BiCuO$_2$ [R$\bar{3}$m, No. 166] by r2SCAN+rVV10 -> volume per atom 17.0 Å3/atom
Sr$_5$C$_2$Te [P$\bar{6}$m2, No. 187] by DFT-r2SCAN -> volume per atom 41.9 Å3/atom
Rb3Sb2Br9 [P-3m1] by HSEsol -> volume per atom 36.0 Å3/atom [experimental value: volume = 37.89 Å³/atom (diffraction)]
Co$_{21}$Sn$_2$B$_6$ [Fm$\bar{3}$m, No. 225] by DFT-r2SCAN -> volume per atom 10.0 Å3/atom